DFT results

At the DFT-PBEsol level, NiPd₃Fe₂ (C2/m) (remark: without LO-TO splitting) shows a highest Γ-point phonon frequency of 243 cm-1. At the DFT-r2SCAN level, CaF2 (Fm-3m) (started as Immm) (remark: without LO-TO splitting) shows a highest Γ-point phonon frequency of 331 cm-1. In the lab, it shows a highest zone-centre phonon of 320 cm⁻¹ (fluorite, Raman spectroscopy). According to DFT-PBEsol, Ga₅InBSb₇ (R3m) (remark: without LO-TO splitting) has a highest Γ-point phonon frequency of 537 cm-1. According to DFT-PBEsol, Cs₃AsO₄ (P6₃) (using the Tl₃AsO₄ cell parameters) (remark: without LO-TO splitting) has a highest Γ-point phonon frequency of 784 cm-1. According to DFT-r2SCAN, Cu₂MgSiS₄ (Pmn2₁) (+1.5% (001) biaxial strain) (remark: without LO-TO splitting) has a highest Γ-point phonon frequency of 507 cm-1. At the DFT (LDA) level, GeSi₁₀C (P3m1) (remark: without LO-TO splitting) shows a highest Γ-point phonon frequency of 743 cm-1. At the MACE-MPA-0+D3(BJ) (machine-learned potential) level, GeCu₂O₄ (C2/c) (+2.4% axial strain along [100] at fixed cross-section) (remark: without LO-TO splitting) shows a highest Γ-point phonon frequency of 647 cm-1. According to SevenNet-l3i5 (machine-learned potential), W₂AlC₂ (Immm) (remark: doubtful: it relaxed to a cell whose proportions differ from the given one's by over 8%; without LO-TO splitting) has a highest Γ-point phonon frequency of 657 cm-1.